Calculated properties

crystal & symmetry & case & method & remark & highest-frequency Γ mode without LO–TO splitting [cm⁻¹] & experiment \\
\hline
Ga4Al2P3As3 & P-4m2 & +4.5% uniaxial strain along [100], other dimensions held & PBEsol & without LO-TO splitting & 410 & - \\
NbW3 & P4/mmm & - & PET-OMAD-S (machine-learned potential) & without LO-TO splitting & 251 & - \\
SrLa2Te2F4 & I4/mmm & on the lattice of SrLa2Se2F4 & r2SCAN & without LO-TO splitting & 408 & - \\
In3Ga2As4Sb & R3m & - & PBEsol & without LO-TO splitting & 251 & - \\
B2NP & P3m1 & +3% biaxial strain in the (10-10) plane & PBEsol & without LO-TO splitting & 889 & - \\
HgSe (mercury selenide) & P3221 & -2.25% uniaxial strain along [1-100] & r2SCAN & without LO-TO splitting & 226 & unstrained HgSe (F-43m): highest zone-centre phonon = 132 cm⁻¹ (far-infrared reflectivity) \\
Zr2CoSi2 & C2/m & +1.6% uniaxial strain along [010] & HSE06 & without LO-TO splitting & 413 & - \\
Ga4NP2Sb & Pmm2 & - & r2SCAN & without LO-TO splitting & 432 & - \\
Sr2PtPd3 & R-3m & +0.8% biaxial strain in the (10-10) plane & PBEsol & without LO-TO splitting & 218 & - \\
Zn2SeTe & R3m & +2% biaxial strain in the (0001) plane & PBEsol & without LO-TO splitting & 211 & - \\
ScAgSeTe & R-3m & at 1.5 GPa & PBEsol & without LO-TO splitting & 231 & - \\
In2Al5P3As4 & R3m & -4.5% uniaxial strain along [0001] & PBEsol & without LO-TO splitting & 464 & - \\
WRu4Al3 & I4/mmm & -2.25% uniaxial strain along [100], other dimensions held & HSE06 & without LO-TO splitting & 392 & - \\
CdZnSeTe & I212121 & - & r2SCAN & without LO-TO splitting & 194 & - \\
perovskite Ti3AlC & - & +0.75% uniaxial strain along [110] & SevenNet-l3i5 (machine-learned potential) & without LO-TO splitting & 598 & - \\
CdZn2O3 & Cmc21 & - & PBEsol & without LO-TO splitting & 538 & - \\
Sr2CN2F2 & P-3m1 & - & r2SCAN & without LO-TO splitting & 2120 & - \\
MgGa2SiN4 & I-42m & -1.5% biaxial strain in the (001) plane & r2SCAN & without LO-TO splitting & 818 & - \\
Pt2Al3 & I4/mmm & on the lattice of Co2Al3 & PET-OMat-S (machine-learned potential) & without LO-TO splitting & 446 & - \\
La4SnSe3 & I4/mmm & +1.6% uniaxial strain along [100] & PBEsol & without LO-TO splitting & 180 & - \\
CdHgZn2S4 & R3m & -4.5% uniaxial strain along [11-20], other dimensions held & HSE06 & without LO-TO splitting & 351 & - \\
Al5N2As3 & Imm2 & on the lattice of Ga5N2As3 & r2SCAN & without LO-TO splitting & 671 & - \\
CdHgZn5O7 & R3m & - & MACE-MPA-0+D3(BJ) (machine-learned potential) & without LO-TO splitting & 570 & - \\
BaZrSe3 (barium zirconium selenide) & Cmmm & on the lattice of BaZrS3 & PBEsol & without LO-TO splitting & 316 & - \\